With DFT (r2SCAN), we obtain for Pt3Ni2 (P-1) (no spin) a V/N of 13.5 Å^3/atom.
Calculations on Mg2HgZnS4 (Cm) (+3% (010) biaxial strain) with PET-OMat-S (machine-learned potential) yield a V/N of 24.0 Å^3/atom.
Calculations on NaSrHfNbO6 (F-43m) with SCAN yield a V/N of 13.0 Å^3/atom.
Calculations on Cu2GeSTe2 (Imm2) with DFT (r2SCAN) yield a V/N of 23.8 Å^3/atom.
Calculations on zinc-blende SiSn (-0.75% (111) biaxial strain) with DFT (r2SCAN) yield a V/N of 26.9 Å^3/atom.
With optB86b-vdW, we obtain for MnRh2In (P4/mmm) (-2% biaxial strain in the (001) plane) a V/N of 14.9 Å^3/atom.
With DFT (PBEsol), we obtain for SnO2 (tin dioxide) (Fd-3m) (-2.4% strain applied along the [110] axis) a V/N of 14.8 Å^3/atom. In experiments on unstrained SnO2 (P42/mnm), the volume is 11.92 Å³/atom (diffraction).
With PET-OMat-S (machine-learned potential), we obtain for CsVCl6 (F-43m) a V/N of 35.8 Å^3/atom.
With DFT (r2SCAN), we obtain for V6WMo (P4/mmm) a V/N of 13.9 Å^3/atom.
With SevenNet-l3i5 (machine-learned potential), we obtain for SrPd2In (Pmma) (remark: doubtful: it relaxed to a cell whose proportions differ from the given one's by over 8%) a V/N of 23.4 Å^3/atom.
Calculations on RaSrO4 (C2/m) (at 12 GPa) with DFT (r2SCAN) yield a V/N of 14.5 Å^3/atom.
With DFT (PBEsol), we obtain for WMoRuCu (Pmm2) a V/N of 14.0 Å^3/atom.